GGA-PBEsol predicts that Mg6BeSe3Te4 (R3m) has a calculated direct band gap of 1.721 eV. RS-DDH gives In2Al3As3P2 (R3m) (-1% biaxial strain in the (0001) plane) a calculated direct band gap of 2.111 eV. r²SCANh gives cubic InN (at 7.5 GPa) a calculated direct band gap of 0.637 eV. As measured, InN (zincblende, F-43m) at ambient pressure has a band gap of 0.61 eV (direct). HSE predicts that ordered Cs0.25Rb0.5K0.25H (#123) (-1.5% biaxial strain in the (001) plane) has a calculated direct band gap of 3.162 eV, a strain-induced change in total energy of 1.176 meV/atom and a direction-averaged in-plane stress σ_ip (positive for tension) of -0.466 GPa. HSE gives BeZn3S2Se2 (#38) a calculated direct band gap of 3.115 eV and a harmonic average of the effective mass of holes over crystal directions of 0.395 m₀. GGA-PBEsol predicts that SiO2 (P21/c) (-1.6% biaxial strain in the (001) plane) has a calculated direct band gap of 5.614 eV. Measurements on unstrained SiO2 (P42/mnm) find an optical gap of 8.75 eV (single crystal, 290 K, optical absorption threshold). DD-PBE0 gives Mg3N2 (#167) (-0.5% uniaxial strain along [0001]) a calculated direct band gap of 2.411 eV. Measurements on unstrained Mg3N2 (anti-bixbyite, Ia-3) find a band gap of 2.8 eV. r²SCAN+D3(BJ) predicts that Hf2ZrSSe5 (#156) has a calculated direct band gap of 1.403 eV. HSE predicts that ordered AlAs0.5Sb0.5 (#160) has a calculated direct band gap of 1.131 eV. r²SCAN0 predicts that ZnO (#186) (+0.5% biaxial strain in the (11-20) plane) has a calculated direct band gap of 3.448 eV, a strain-induced change in total energy of 0.392 meV/atom and a direction-averaged in-plane stress σ_ip (positive for tension) of 1.082 GPa. Experimentally, unstrained ZnO (wurtzite, P63mc) has a band gap of 3.2 eV. BEEF-vdW predicts that K2GeBr4 (#12) (-0.5% biaxial strain in the (001) plane) has a calculated direct band gap of 2.680 eV. TM predicts that ordered Cd0.25Zn0.75Te (#160) has a calculated direct band gap of 1.236 eV. B3LYP predicts that K2Li2TiSe4 (#21) has a calculated direct band gap of 3.076 eV. PBE0 gives HfAuAl (#216) a calculated direct band gap of 2.141 eV. HSE gives ordered In0.25Ga0.25Al0.5N (#166) (+2% biaxial strain in the (0001) plane, other dimensions held) a calculated direct band gap of 3.411 eV. r²SCANh+SOC predicts that GaSbO4 (#12) has a calculated direct band gap of 3.269 eV. HISS gives ordered Ta0.5Nb0.5PO5 (#38) a calculated direct band gap of 5.460 eV, a harmonic average of the effective mass of holes over crystal directions of 2.247 m₀, a polycrystalline shear modulus in the Voigt-Reuss-Hill approximation of 47.98 GPa, a Young's modulus (Voigt–Reuss–Hill average) of 129.4 GPa, an isotropic Poisson ratio (VRH) of 0.349 and a longitudinal sound speed in the polycrystalline material of 6.821 km/s. RS-DDH gives NaMgIrH6 (#216) a calculated direct band gap of 5.914 eV. HSE gives Bi2O2Se (I4/mmm) (+2% biaxial strain in the (100) plane) a calculated direct band gap of 1.891 eV, a strain-induced change in total energy of 6.725 meV/atom and a direction-averaged in-plane stress σ_ip (positive for tension) of 2.865 GPa. SCAN0 gives ordered AlP0.6As0.4 (#160) (-2.4% biaxial strain in the (0001) plane) a calculated direct band gap of 3.915 eV. rSCAN gives Zn2PbO4 (#65) a calculated direct band gap of 0.549 eV. r²SCANh predicts that CdSnZn2Te4 (I-4) (+1.5% uniaxial strain along [001], other dimensions held) has a calculated direct band gap of 1.931 eV, a strain-induced change in total energy of 1.064 meV/atom and a uniaxial normal stress (compression negative) of 0.665 GPa. HSE predicts that YZn3P3 (#194) has a calculated direct band gap of 2.020 eV. r²SCANh predicts that BaNiF6 (R-3m) has a calculated direct band gap of 3.315 eV.